DFT results

| crystal | space group | system | functional | remark | result | observed |
|---|---|---|---|---|---|---|
| TlTaF6 | R-3 | - | TM | doubtful | harmonic average of the effective mass of holes over crystal directions 0.975 m_0 | - |
| Cu1 In1 Ni1 Zr1 | No. 216 | - | HSEsol | - | computed band gap 0.0 eV | - |
| chalcopyrite copper gallium sulfide | - | (001) biaxial strain, ε_∥ = +1.5%, ε_⊥ = 0 | r²SCAN0 | - | computed band gap 3.0 eV | unstrained CuGaS2 (chalcopyrite, I-42d): band gap = 2.4 eV |
| V2WSi6 | C222 | - | r²SCAN | - | ρ(300 K) 44 μΩ cm | - |
| Ge1 Ir1 Zr1 | No. 187 | - | HISS+SOC | - | volume 16 A^3/atom | - |
| S2 Sb3 Sc1 Se2 Te2 | No. 8 | - | r²SCAN+D3(BJ) | - | formation enthalpy -0.7 eV atom⁻¹ | - |
| HfNbN2 | Pmma | - | PBEsol+DMFT | - | largest screened d-shell local moment in the paramagnetic phase 0.124 Bohr magnetons; maximum instantaneous local moment of a d shell 1.583 Bohr magnetons; quasiparticle mass enhancement factor m*/m_b 1.084 | - |
| HgZn5S4Te2 | R3 | - | HSE06 | - | computed band gap 1.5 eV | - |
| Se2 Zr3 | No. 139 | - | r²SCAN+rVV10 | - | formation enthalpy -1.2 eV atom⁻¹ | - |
| MgZnHg2SeTe3 | Pmm2 | - | rev-vdW-DF2 | doubtful: the gap is so narrow that the bands may be crossed or inverted | computed band gap 0.1 eV | - |
| La2AsTe | R-3m | - | r²SCAN+SOC | - | density of states N(E) averaged over approximately E_F ± 0.2 eV 0.440 states/eV per atom; Fermi-surface average of v_F 5.395 10⁵ m/s | - |
| Al1 In1 O6 W1 | No. 163 | under biaxial strain of +3% in the (0001) plane | HSE06 | - | computed E_g (direct) 4.031 eV | - |
| InSb2AlP3As | Amm2 | - | HSE06 | doubtful: it includes the strain energy of another functional's geometry | formation enthalpy 0.1 eV atom⁻¹ | - |
| cubic niobium-tin | - | - | PBEsol+DMFT | - | largest screened d-shell local moment in the paramagnetic phase 0.176 Bohr magnetons; maximum instantaneous local moment of a d shell 1.747 Bohr magnetons; quasiparticle mass enhancement factor m*/m_b 1.132 | - |
| Cr1 Mo8 W1 | No. 2 | - | r²SCAN-L | doubtful: it includes the strain energy of another functional's geometry | formation enthalpy 0.0 eV atom⁻¹ | - |
| As4 In7 P1 Sb2 | No. 160 | - | GFN1-xTB (tight binding) | - | volume 30 A^3/atom | - |